CdSiAs₂ (Pna2₁, orthorhombic) | r²SCANh | energy of formation: -0.22 eV/atom; vs experimental value: CdSiAs2 (I-42d): formation enthalpy -74.5 kJ/mol, or -0.193 eV/atom
Cs₂PdTe₂ (C2/m, monoclinic), (110) surface | r2SCAN | ionization energy: 3.23 eV
MoTeO₆ (R3̄, rhombohedral) | HSE06 | theoretical least direct gap: 3.39 eV
Mg₈Rh₅ (Fd3̄m, cubic), (310) surface | r2SCAN | work function: 3.81 eV
CsBaBiTeO₆ (F4̄3m, cubic), (111) surface | r2SCAN (remark: perhaps lowered by a distortion) | surface energy: 0.60 J/m2
Cd₂SiAs₂Br₂ (P4̄m2, tetragonal) | HSE06 | theoretical band gap: 0.93 eV
LiCd₂InS₄ (P2/m, monoclinic) | HSE06+D3 | theoretical least direct gap: 2.37 eV | theoretical band gap with spin-orbit coupling: 2.36 eV | density: 4.41 g/cm³ | energy above competing phases: 79 meV/atom
ZrAu (P4/nmm), (111) surface | LDA | work function: 4.16 eV
HfW₂O₆ (P2₁/c, monoclinic), (010) surface | r2SCAN | work function: 4.42 eV
KNaZnB2O5 (P-1) | r2SCAN | volume: 12.5 Å³/atom
Ba₂Ag₂O₅ (Pbam, orthorhombic) | r2SCAN | density: 6.78 g/cm³ | energy above competing phases: 65 meV/atom | cohesive energy: 4.09 eV/atom
CaRu₂Ge₂ (Fddd, orthorhombic) | r2SCAN | volume: 19.5 Å³/atom
Hf3TiSi4O16 (P-4m2), interstitial H | the study of a defect (r²SCAN, against HSE06's band edges, with one trapped carrier's self-interaction removed) | defect's formation energy in mid-gap, under the growth that favours it: 0.07 eV
LaFeSi (P4/nmm, tetragonal) | r2SCAN | volume: 20.7 Å³/atom
Ge₂Ru₃O₁₀ (Cmmm, orthorhombic) | r2SCAN | theoretical band gap: 0.00 eV
Lu7CdW4O24 (P1) | r²SCAN+U | volume: 12.0 Å³/atom
GaRhSe3 (Pnma) | r2SCAN | density: 5.62 g/cm³ | energy above competing phases: -13 meV/atom | cohesive energy: 3.79 eV/atom
HoAuO₂ (P6₃/mmc, hexagonal) | r2SCAN (remark: 4f moments left out) | net moment: 0.00 μB/atom
Co₂HfSi (P6₃/mmc, hexagonal) | r2SCAN | largest atomic moment: 0.76 μB | magnetisation: 0.00 T | size of the spin polarisation at Fermi level: 0.00 %
MnAg₃In₂ (Pm, monoclinic) | r2SCAN | net moment: 0.00 μB/atom
LaPd₅In₂ (I4/mmm, tetragonal) | r2SCAN | volume: 18.2 Å³/atom
In₃Sn₂Te₆ (R3̄m, rhombohedral) | r²SCAN+rVV10 | shear modulus: 16 GPa | Young's modulus: 41 GPa
Bi₃Ga₅O₁₂ (Pm, monoclinic) | HSE06 | theoretical band gap: 3.21 eV
Mo3OS5 (Cmc21) | r2SCAN | shear modulus: 28 GPa | Young's modulus: 70 GPa
K₈Ba₈Nb₇AsS₃₂ (Pm, monoclinic) | HSEsol | net moment: 0.00 μB/atom
LiFeIr₃Al (P6̄, hexagonal) | r2SCAN | bulk modulus: 207 GPa
Ti₁₆N₁₇ (P3̄m1, trigonal) | r²SCAN+rVV10 | net moment: 0.00 μB/atom
HfTi3N4 (I4/mmm) | r2SCAN | net moment: 0.00 μB/atom
Li₂Nb₇O₁₁ (P3̄m1, trigonal) | r2SCAN | density: 5.89 g/cm³ | cohesive energy: 6.47 eV/atom | states at Fermi level: 0.158 per eV per atom
pyrite-type SnO₂ | r2SCAN | bulk modulus: 229 GPa; vs experimental value: bulk modulus 246 GPa (powder, multi-anvil X-ray diffraction)
BiBO3 (P212121), (211) surface | r2SCAN | surface energy: 0.58 J/m2
Sc₆TaTe₇I₇ (P3, trigonal) | r²SCAN+D4 | density: 5.32 g/cm³ | energy above competing phases: 66 meV/atom